Mo2CH in R-3m (compare: mixture) was studied in BEEF-vdW against the same mixture, where its energy in BEEF-vdW above the mixture of its competing phases equals 83 meV per atom.

CuHgSCl in Pmma was studied in DD-r2SCANH with spin-orbit coupling, where its excess of the least direct gap over the band gap by DD-r2SCANH equals 0.06 eV.

Rb2PtBr6 in P-3m1, No. 164 was studied in r2SCAN+rVV10, where its formation energy equals -1.13 eV/atom.

Within DFT (r2SCAN), zircon-type CaCrO4 is found to have a calculated gap's slope with the logarithm of the volume of 0.61 eV, a gap's slope with pressure of -7.8 meV per GPa and a calculated least direct gap's slope with the logarithm of the volume of 0.61 eV.

Within DFT (r2SCAN), MnPdAs in P-62m, No. 189 is found to have a shear modulus of 18 GPa and a Young's modulus of 51 GPa.

Within DFT (r2SCAN), CoBe3B2 in P6/mmm, No. 191 is found to have a formation energy of 0.15 eV/atom.

Within DFT (PBE), EuMg2Bi2 in P-3m1, No. 164 is found to have a calculated band gap of 0.00 eV. In experiments on EuMg2Bi2 (P-3m1), the band gap is 0.3 eV (powder, thermal gap from Arrhenius fit of intrinsic resistivity).

Within DFT (r2SCAN), MnSe in P-3m1, No. 164 is found to have a volume of 25.4 Å³/atom. In the lab, MnSe (P63mc) shows a volume of 24.70 Å³/atom (diffraction).

Within r2SCAN+rVV10, Ti2Be4B2C3 in R-3m, No. 166 is found to have a shear modulus of 234.7 GPa and a Young's modulus of 527 GPa.

EuNiIr in Imma, No. 74 was studied in DFT (PBEsol), where its energy to lift an f electron into the empty bands, in the Hubbard-I limit equals 6.0 eV.

Within DFT (r2SCAN), TbBiF6 in Fm-3m is found to have a density of 4.52 g/cm³ and an energy above competing phases of 131 meV/atom.

Within hybrid DFT (HSE06), Ba4Cu3ZrO9 in Pm-3n, No. 223 is found to have a calculated band gap of 3.00 eV.